With PET-OMAD-S+D3(BJ) (machine-learned potential), we obtain for monoclinic InBr3 (space group #14) a mean atomic volume of 31 Å³/atom. In experiments on InBr3 (C2/m), the volume is 30.33 Å³/atom (diffraction).
With DFT (r2SCAN), we obtain for LuTaO4 (space group I-4m2) a calculated energy band gap of 3.2 eV.
Calculations on orthorhombic Sr2HfPbO6 (space group #25) with DFT (PBE) (remark: doubtful: it includes the strain energy of another functional's geometry) yield a formation enthalpy of -2.6 eV per atom.
Calculations on hexagonal MoRu4 (space group #187) with PET-OMat-S (machine-learned potential) yield a mean atomic volume of 14 Å³/atom.
Calculations on L10 NiFe (space group P4/mmm) (+2% biaxial strain in the (110) plane) with DFT (LDA) yield a magnetic moment of 1.5 μB/atom. Experiment gives unstrained NiFe (alloy, Fm-3m) a saturation moment per atom of 1.64 μB (magnetic induction).
With DFT (PBE), we obtain for hexagonal SrCaO2 (space group #187) an elastic stiffness c13 of 21.44 GPa, an elastic stiffness c33 of 252.4 GPa and an elastic stiffness c44 of 27.48 GPa.
With DFT (r2SCAN), we obtain for tetragonal Sn3Si (space group #115) an elastic stiffness c44 of 38.87 GPa, a VRH Poisson's ratio of 0.246, a Vickers hardness H_V from an empirical formula of 4.758 GPa, a longitudinal sound speed in the polycrystalline material of 4.269 km/s, a transverse wave speed c_T in a polycrystalline solid of 2.477 km/s and a Debye temperature derived from elastic moduli of 260.4 K.
Calculations on rock-salt LaAs (space group Fm-3m) (+1.5% biaxial strain in the (001) plane) with DFT (PBE) yield a mass density of 5.824 g cm⁻³, a ⟨d_NN⟩ of 3.083 Å, a shortest bond length from As to its first coordination sphere of 3.083 Å, a distance from As to its farthest first-shell neighbor of 3.144 Å and a strain perpendicular to the (001) plane of -0.458 %.
With PET-OMat-S (machine-learned potential), we obtain for tetragonal BaHfSb2 (space group #139) a Voigt–Reuss–Hill shear modulus of 18.25 GPa and a modulus of elasticity (Hill average) of 47.50 GPa.
With DFT (PBEsol), we obtain for tetragonal Ba2PbZr3O9 (space group #123) (at 5 GPa) a m_e* of 0.56 mₑ.
With HSE06@PBE, we obtain for Cd4ZnSeS4 (space group Cm) (-1.2% uniaxial strain along [010]) a calculated smallest direct gap of 1.895 eV.
With MACE-MPA-0 (machine-learned potential), we obtain for rhombohedral ZnHgSeTe (space group #160) (remark: without LO-TO splitting) a highest Γ-point phonon frequency of 160 cm⁻¹.